DFT results

Compound  Space group  System  Functional  Result  experiment
post-perovskite IrNaO3  -  -  DFT-r2SCAN  degree of spin polarisation of a current flowing in the best direction 0.0 %; maximum altermagnetic spin splitting 0.00 eV; mean altermagnetic band splitting 0.000 eV  -
Ge3La2Na3Y  Amm2  -  DFT-r2SCAN  shear modulus μ 32 GPa; elastic modulus (E) 80 GPa  -
KMg2P3Zn2  R-3m  -  LAK  formation energy from the elements -0.69 eV/atom  -
silver chloroplatinate (Ag2PtCl6)  P-31m  -  DFT-HSE06  calculated band gap 1.87 eV  -
potassium hydroxide (KOH)  Cmc21  -  DFT-r2SCAN  bulk elastic modulus 30 GPa  -
LiTl2O2F3  P-3m1  -  DFT-r2SCAN  formation energy from the elements -1.55 eV/atom  -
Ca3Pr6Cu2Bi9  P-3  -  DFT-PBE  cell volume per atom 32.7 A^3/atom  -
Ge3ScZr  Pmmn  -  DFT-r2SCAN  cell volume per atom 18.6 A^3/atom  -
BeCo2Si  Fm-3m  -  PBEsol, quasi-harmonic to first order  orientationally averaged linear TEC α at T = 300 K (GGA-PBEsol) 8.8 ppm/K; linear thermal expansivity α averaged from 300 K to 1000 K using the PBEsol functional 10.3 ppm/K; GGA-PBEsol mean Grüneisen coefficient at 300 K 1.73  -
C2Fe2O7  P-1  -  DFT-PBE  calculated band gap 1.58 eV  -
RbGaS2  C2/c  -  DFT-HSE06  calculated band gap 4.21 eV  -
CaLiP  P63/mmc  -  r2SCANh  magnetization M 0.00 μ_B/atom  -
FeMn2MoO6  P1  -  r2SCAN+U  energy relative to competing phases 72 meV atom⁻¹  -
SbScTe  P4/nmm  no spin  DFT-r2SCAN  calculated band gap 0.00 eV  -
F4GaLi  C2221  -  DFT-PBE  formation energy from the elements -2.69 eV/atom  -
cesium tetrafluoroaluminate (CsAlF4)  C2/c  -  DFT-r2SCAN  cell volume per atom 18.4 A^3/atom  CsAlF4 (P-62m): volume = 16.12 Å³/atom (diffraction)
Al7Au8In4  Pm  -  DFT-r2SCAN  magnetization M 0.00 μ_B/atom  -
Be4Ga3Mn9  P4/mmm  -  DFT-r2SCAN  formation energy from the elements -0.12 eV/atom  -
full-Heusler Co2MnSi  -  -  DFT-r2SCAN  volumetric mass density 7.66 g/cm³; atomization energy per atom 4.83 eV/atom; total DOS at the Fermi energy 0.276 per eV per atom  -
potassium pyrovanadate (K4V2O7)  C2/m  -  DFT-HSE06  calculated band gap 5.03 eV  -
ditellurium chloride (Te2Cl)  Fmmm  -  r2SCAN+D4  volumetric mass density 5.15 g/cm³; energy relative to competing phases 125 meV atom⁻¹; total DOS at the Fermi energy 0.20 per eV per atom  Te2Cl (Pnma): density = 5.08 g/cm³ (single crystal, X-ray)
AgF7Ru  P21/m  -  r2SCAN+rVV10  cell volume per atom 14.6 A^3/atom  AgF7Ru (P21/c): volume = 14.41 Å³/atom (diffraction)
H4Ni7Rh4  C2/m  -  DFT-r2SCAN  formation energy from the elements 0.04 eV/atom  -
B2NbO6V  P-1  -  r2SCAN+U  cell volume per atom 9.9 A^3/atom  -